monoclinic Hf$_{4}$Ni$_{3}$Au in Pm, monoclinic was studied in HSE12s, where its near-Fermi-level density of states (DOS, window half-width ≈ 0.4 eV) equals 0.529 states/eV per atom.
Within PBEsol, a neutral vanadium-on-Pd antisite in monoclinic VPt$_{4}$Pd$_{2}$ in C2/m, monoclinic (cell size N$_{atoms}$ = 28) is found to have a near-Fermi-level density of states (DOS, window half-width ≈ 0.4 eV) of 1.005 states/eV per atom.
Within BLYP, Y2NiPdAs2 in Pmc21 is found to have a near-Fermi-level density of states (DOS, window half-width ≈ 0.4 eV) of 0.378 states/eV per atom.
orthorhombic Ti$_{3}$Rh$_{2}$NiGaAl$_{2}$ in Amm2, orthorhombic was studied in HSE06 (remark: doubtful: the average over energy may be far from the value at the Fermi level itself, and can even change the other way), where its near-Fermi-level density of states (DOS, window half-width ≈ 0.4 eV) equals 0.212 states/eV per atom.
As substituting for P (site 4 of 4) in Zr7P4 in P-1 (1 in 16) was studied in PBEsol, where its near-Fermi-level density of states (DOS, window half-width ≈ 0.4 eV) equals 0.693 states/eV per atom.
Ga substituting for Rh in Ti2Rh in I4/mmm (1 in 9) was studied in PBEsol, where its near-Fermi-level density of states (DOS, window half-width ≈ 0.4 eV) equals 0.660 states/eV per atom.
Sb substituting for W (Sb$_{W}$) in hexagonal TiW$_{2}$NbSe$_{8}$ in P$\bar{6}$m2, hexagonal (site fraction 1/8) was studied in r²SCAN (remark: doubtful: the cells may differ in a second way, such as a distortion that only some of them made, so their differences needn't come from the stated change), where its near-Fermi-level density of states (DOS, window half-width ≈ 0.4 eV) equals 0.390 states/eV per atom.
Within MS-B86bl, Co in Fm-3m is found to have a near-Fermi-level density of states (DOS, window half-width ≈ 0.4 eV) of 0.715 states/eV per atom, a spin polarisation in the vicinity of the Fermi level of -56.27 % and a highest spin magnetic moment among all atomic sites of 1.765 Bohr magnetons. Measurements on Co (cubic close-packed (fcc), nanocrystalline, Fm-3m) find an ordered moment of 1.8 μB (film, 21.6 nm, for Co, 300 K, SQUID magnetometry).
Within PBEsol, a neutral Si-on-Au antisite (Si$_{Au}$) in rhombohedral Ba$_{2}$AuSi in R3m, rhombohedral (cell size N$_{atoms}$ = 28) is found to have a near-Fermi-level density of states (DOS, window half-width ≈ 0.4 eV) of 0.750 states/eV per atom.
A neutral Te vacancy (V$_{Te}$) (next to 1 Ag and 3 Ga) in rhombohedral AgGaTe$_{2}$ (silver gallium telluride) in R3m, rhombohedral (cell size N$_{atoms}$ = 28) was studied in r²SCAN, where its near-Fermi-level density of states (DOS, window half-width ≈ 0.4 eV) equals 0.433 states/eV per atom.
Within AM05, Bi substituting for As (Bi$_{As}$) in tetragonal Rh$_{2}$Ni$_{2}$AsP in P4mm, tetragonal (site fraction 1/4) is found to have a near-Fermi-level density of states (DOS, window half-width ≈ 0.4 eV) of 0.271 states/eV per atom.
Within r2SCAN+SOC, a neutral Ag-on-Sn antisite (Ag$_{Sn}$) (5-fold site) in tetragonal Ba$_{2}$Ag$_{4}$Sn$_{3}$Bi in P$\bar{4}$m2, tetragonal (cell size N$_{atoms}$ = 30) is found to have a near-Fermi-level density of states (DOS, window half-width ≈ 0.4 eV) of 0.423 states/eV per atom.
Within r2SCAN+rVV10, a neutral Pt vacancy (V$_{Pt}$) in tetragonal FePt$_{4}$Ni$_{4}$ in I4/mmm, tetragonal (cell size N$_{atoms}$ = 27) is found to have a near-Fermi-level density of states (DOS, window half-width ≈ 0.4 eV) of 0.754 states/eV per atom, a spin polarisation in the vicinity of the Fermi level of -50.19 %, a net spin magnetization integrated over the cell of 23.25 Bohr magnetons and a highest spin magnetic moment among all atomic sites of 3.394 Bohr magnetons.
Within LDA, Zr6GaAl in P-6m2 is found to have a near-Fermi-level density of states (DOS, window half-width ≈ 0.4 eV) of 0.920 states/eV per atom.
Within HSE06, Zn substituting for Ni (Zn$_{Ni}$) (next to 4 Al and 8 Ni) in orthorhombic Ni$_{5}$Al$_{3}$ in Cmmm, orthorhombic (site fraction 1/20) is found to have a near-Fermi-level density of states (DOS, window half-width ≈ 0.4 eV) of 0.329 states/eV per atom.
tetragonal Nb$_{3}$Si$_{2}$ in P4/mbm, tetragonal was studied in HSE03, where its near-Fermi-level density of states (DOS, window half-width ≈ 0.4 eV) equals 0.478 states/eV per atom.